First-principles data

- barium lead oxide (R-3): MACE-MPA-0 (machine-learned potential) formation enthalpy -1.81 eV atom⁻¹
- anti-CdI2-type dititanium monoxide, +2% [1-100] uniaxial strain: HISS average volume per atom 11.9 Å³/atom
- Hf2SnPbO8 (C2): MACE-MPA-0 (machine-learned potential) (remark: doubtful) θD^el 298.3 K
- Mg2Hf2Pd (I4/mmm): optB88-vdW average volume per atom 20.3 Å³/atom
- YHBr2 (P63/mmc): MS-PBEl (remark: doubtful: it includes the strain energy of another functional's geometry) formation enthalpy -1.58 eV atom⁻¹
- CuAl (P6/mmm), lattice parameters set to NiAl values: SCAN calculated band gap Eg 0.00 eV; vs measured: unstrained CuAl (body-centered orthorhombic): band gap = 0 eV (metallic, no gap)
- InAlS3 (C2/m): HSE06+D3(BJ) formation enthalpy -0.96 eV atom⁻¹
- ZnY2ScC (P4/mmm): HSE06 density of electronic states g(E) within roughly 0.2 eV on either side of the Fermi level 0.543 states/eV per atom, polycrystalline shear modulus in the Voigt-Reuss-Hill approximation 64.74 GPa, E_VRH 154.1 GPa, elastic stiffness coefficient c11 171.3 GPa, elastic stiffness coefficient c12 28.20 GPa, elastic stiffness coefficient c13 38.53 GPa
- Mg4ZnCdO6 (C2/m): PBEsol+U mean high-frequency relative permittivity 3.927, polarization-averaged long-wavelength refractive index 1.982
- L10 CoPt: PBEsol total magnetic moment per atom 1.11 μ_B/atom; vs measured: net moment = 1.2 μB/atom
- NiIn2 (P4/mmm): r2SCAN density of electronic states g(E) within roughly 0.2 eV on either side of the Fermi level 0.501 states/eV per atom, ⟨vF⟩ 7.532 10⁵ m/s
- MgTa2C (R3m): RPA@r2SCAN formation enthalpy -0.34 eV atom⁻¹
- AgNi2Ga (P4/mmm): HSE06 average volume per atom 12.9 Å³/atom
- cobaltous sulfide (F-43m): r2SCAN theoretical density 5.063 g/cm³, average nearest-neighbor distance ⟨dNN⟩ 2.132 Å, a 4.924 Å, ⟨dNN⟩ (Co site, 4-fold coordination) 2.132 Å; vs measured: CoS (amorphous): density = 5.45 g/cm³
- Ca2Al2Se5 (P-3m1): rVV10 average volume per atom 26.5 Å³/atom
- BaMnSO (P21/m): PBEsol average volume per atom 19.0 Å³/atom
- SrMgTi2SnO8 (Cm): SCAN0 calculated band gap Eg 5.65 eV
- Li2LaAlTe4 (P2/m): r2SCAN ⟨dNN⟩ (Al site, 6-fold coordination) 2.920 Å
- CaLaYZn (I4/mmm): PET-OMat-S (machine-learned potential) elastic stiffness coefficient c44 20.36 GPa, Poisson's ratio (Voigt–Reuss–Hill average) 0.263, longitudinal wave velocity of the polycrystalline aggregate 3.427 km/s, transverse elastic wave velocity in the polycrystal 1.944 km/s, θD^el 202.7 K
- PbVO2H (P4/mmm): r2SCAN+rVV10 (remark: not the ground state) density of electronic states g(E) within roughly 0.2 eV on either side of the Fermi level 0.368 states/eV per atom, spin polarization near EF 96.67 %, largest on-site spin moment 1.806 μB
- AgSc2AsSe2 (I-4m2): PBEsol average volume per atom 26.8 Å³/atom
- Sr2CoZnO2Se2 (P3m1), -1% [11-20] uniaxial strain: HSE06 (remark: not the ground state) largest on-site spin moment 2.464 μB, ΔE vs. the undeformed cell 0.540 meV per atom, tension-positive uniaxial stress -0.838 GPa
- YZrTi2P2 (I4mm): PET-OMat-S (machine-learned potential) bulk modulus 117 GPa
- In2SSe2 (C2/m): PBEsol lowest Γ-point phonon frequency excluding acoustic modes (imaginary reported as negative) 37.53 cm-1
- KInS (P21/m): LDA (remark: doubtful: it relaxed to a cell whose proportions differ from the given one's by over 8%) polycrystalline shear modulus in the Voigt-Reuss-Hill approximation 15.31 GPa, E_VRH 37.55 GPa, Poisson's ratio (Voigt–Reuss–Hill average) 0.227, longitudinal wave velocity of the polycrystalline aggregate 3.367 km/s, transverse elastic wave velocity in the polycrystal 2.002 km/s
- Ba4N2HI (R-3m): r2SCAN (remark: without LO-TO splitting) highest optical phonon frequency at Γ 714 cm-1
- AlGa2PSb2 (I-4m2), lattice parameters set to AlGa2PAs2 values: HSE06 calculated band gap Eg 1.04 eV
- SiGe7 (P-4m2), at 4 gigapascals: PET-MAD-S 1.6 (machine-learned potential) lowest Γ-point phonon frequency excluding acoustic modes (imaginary reported as negative) 66.91 cm-1
- K2TeCl4 (I4/mmm): BEEF-vdW electron effective mass m* 0.89 mₑ
- HgZn3S2Se2 (Pm): SOGGA electron effective mass m* 0.10 mₑ
- Tl4SiGe3P4 (Cm): PET-MAD-S 1.6 (machine-learned potential) bulk modulus 59 GPa
- Cu2AuBiSe4 (I-42m): PBEsol bulk modulus 67 GPa